Calculated properties

Compound	Symmetry	Case	Method	Remark	Result	lab value
Fe₁₂Al₃Ga	Imm2, No. 44	spins ferromagnetic	PBEsol	-	volume 12 Å³ per atom	-
K₂NiPbO₄	P2/m, No. 10	spins alternating (010) planes	HISS	-	calculated band gap 3.2 eV	-
C₅H₁₀CdN₄O₄S₂	P2₁2₁2₁, No. 19	at 2 GPa	r2SCAN+D3(BJ)	doubtful: two programs disagree under rVV10	hole mass (harmonic mean over directions) 6.207 m_e	-
BaAl₂Mn₂O₈	P-3, No. 147	-	SevenNet-l3i5 (machine-learned potential)	without LO-TO splitting	top optical phonon 802 cm⁻¹	-
Ag2SiTe3	Imm2	-	MACE-MPA-0 (machine-learned potential)	-	lowest optical phonon at the zone centre (negative if imaginary) 26.86 cm⁻¹	-
TaW4Cr4	I4/mmm	-	PBEsol	-	energy of formation 0.0 eV per atom	-
NbWMoSe₆	P3m1, No. 156	-	r2SCAN+rVV10	-	bulk modulus 50 GPa	-
V2Ru	I4/mmm	-	rMS-RPBEl	-	energy of formation -0.4 eV per atom	-
ScIn₂SiS₂	C2/c, No. 15	at 1 GPa	PBEsol	-	volume 21 Å³ per atom	-
FeRuGa	P21/m	-	r²SCAN	-	density of states within about 0.4 eV of the Fermi level 0.748 states/eV per atom; spin polarisation near the Fermi level -6.52 %; largest spin moment on one atom 2.714 μB	-
C3HClO3	P21/c	-	rVV10	-	volume 13 Å³ per atom	-
tricalcium divanadate	C2/m, No. 12	-	PBEsol	-	energy of formation -2.9 eV per atom	Ca3V2O8 (R3c): formation enthalpy = -3780 kJ/mol (298 K, thermochemical tables)
VHfTaSe6	R3	-	SevenNet-l3i5 (machine-learned potential)	doubtful: it includes the strain energy of another functional's geometry	energy of formation -0.9 eV per atom	-
CoNi₇	Fm-3m, No. 225	-1% biaxial strain in the (001) plane	PBEsol	-	density of states within about 0.2 eV of the Fermi level 1.551 states/eV per atom; spin polarisation near the Fermi level -80.36 %; largest spin moment on one atom 1.674 μB; energy relative to the unstrained cell 2.088 meV/atom; mean in-plane stress, positive in tension -3.192 GPa	-
BaSrHfS₄	P2₁/m, No. 11	-	r²SCAN	-	calculated smallest direct gap 2.880 eV	-
H₂Mn₂O₃	P-3m1, No. 164	on the lattice of H2Zn2O3	LDA	-	net moment 1.3 μB per atom	-